DFT results

At the r²SCAN level, NaTlMnO4 [Cmcm] shows a maximum spin magnetic moment on a single atom of 2.540 Bohr magnetons.
At the HSEsol level, bismuth ferrite (BiFeO3) [R3c] (remark: not the ground state) shows a maximum spin magnetic moment on a single atom of 3.998 Bohr magnetons. In experiments on it, the ordered moment is 4.11 μB (rhombohedrally distorted perovskite, single crystal, for Fe).
At the GGA-PBEsol level, AgF4NiTl [I4mm] (fixed TlNaNiF4 cell) shows a maximum spin magnetic moment on a single atom of 1.682 Bohr magnetons.
According to PBE+D3(BJ), ordered VS1.5Se0.5 [P3m1] has a maximum spin magnetic moment on a single atom of 0.326 Bohr magnetons.